First-principles data

r²SCAN predicts that YInS2 (R-3m) has a r2SCAN-calculated ε_inf of 7.65.

r²SCAN predicts that Ti6AlC4 (Pmma) has a V/N of 12 Å³ per atom.

HSE06+D3 gives Cu2MgP2S6 (R3) a V/N of 19 Å³ per atom.

HSE gives Li4TaNb3O12 (R3) a theoretical bandgap of 5.1 eV. In experiments on LiNb0.75Ta0.25O3 (alloy, R3c), the band gap is 4.1 eV (diffuse reflectance).

r²SCAN gives an YPd4Si2(010) slab (Pnma) a work function of 4.2 eV.

r²SCAN gives Ba3Zn2Al (C2/c) a V/N of 35 Å³ per atom.

r²SCAN gives MgHfB4 (P6/mmm) a shear modulus of 154 GPa and an elastic modulus of 363 GPa.

HSE06, as a correction to r²SCAN+rVV10 gives a LiAgInF5(011) slab (C2/c) (remark: a learned potential puts a cut that couldn't be used 0.12 J/m² lower) an ionization potential from the HSE06 hybrid functional of 8.16 eV and an electron affinity χ calculated with HSE06 of 4.13 eV.

r²SCAN predicts that LiZr2N3 (Immm) has a V/N of 12 Å³ per atom.

r²SCAN+rVV10 predicts that a Sn5O6(100) slab (P21/c) has an E_surf of 0.3 J/m².

r²SCAN gives the neutral S vacancy (V_S) in Hf2S3 (C2/m) an E_vac (most electronegative element) of 4.08 eV and a total magnetic moment change ΔM upon vacancy formation of 0.00 μ_B.

TDDFT on the F centre (PBE0, in an embedded cluster) predicts that Na4OBr2 (I4/mmm) has a TDDFT ⟨E_abs⟩ of the F center of 2.63 eV, a TDDFT transition energy of the lowest F-center sub-band of 2.57 eV and a F-centre absorption band splitting by time-dependent density functional theory of 0.18 eV.

r²SCAN gives La2IrO6 (P21/c) a theoretical bandgap of 0.8 eV.

r²SCAN predicts that Pd4GeAs3 (Pm) has a magnetic moment of 0.0 μB/atom.

r²SCAN gives Ho2Ti2O7 (Fd-3m) an ion-clamped dielectric constant of 5.41, a wavenumber of the lowest optical phonon at the Γ point of 19 1/cm and a highest zone-centre phonon wavenumber with the longitudinal-optical (LO) correction of 792 1/cm.

r²SCAN+rVV10 predicts that Co(C5H3ON4)(N3)·H2O (P21/c) (remark: the magnetic order is undecided) has a largest site-resolved magnetic moment of 2.53 μ_B, a J_s of 0.17 T and a magnetic energy difference ΔE = E_other − E_FM (lowest-energy other order) of -1 meV per magnetic atom.

r²SCAN gives Ba9In4 (I4/m) a mean energy for a set of vacant lattice sites of 0.81 eV.

r²SCAN+U predicts that Na2CaV4O12 (P4/nbm) has a theoretical minimum direct band gap of 3.28 eV. As measured, Na2CaV4O12 (P4/nbm) has an optical gap of 2.92 eV (at an unstated temperature, on a polycrystal).

r²SCAN predicts that monoclinic Sr2FeWO6 has a ρ of 6.86 g/cm³, a signed distance to the hull of all other phases (positive above) of 6 meV per atom and an E_coh of 6.00 eV atom⁻¹.

r²SCAN predicts that corundum-type Ti2O3 has a formation enthalpy of -3.2 eV atom⁻¹. In the lab, it shows a formation enthalpy of -367 kcal/mol (298 K).

r²SCAN+rVV10 predicts that PrInO3 perovskite (remark: 4f moments left out) has a magnetic moment of 0.0 μB/atom.

HSE predicts that Ga24MoB7N32 (P1) has a theoretical bandgap of 2.5 eV.

r²SCAN+rVV10 gives a KAg2BiS3(01-1) slab (P-1) an E_surf of 0.5 J/m².

r²SCAN gives the (0001) surface of NaMg3Ga8 (P3m1) (remark: on the first side of (0001), nearest to Ga and Mg) a r2SCAN E_act for H2_ads dissociation of 0.74 eV, a dissociative adsorption barrier of gas-phase H2 (r2SCAN) of 0.689 eV, a final-state energy for H2 dissociation onto adjacent sites (r2SCAN) of 0.08 eV and a TS energy for H2 bond scission calculated with the r2SCAN meta-GGA of 0.69 eV.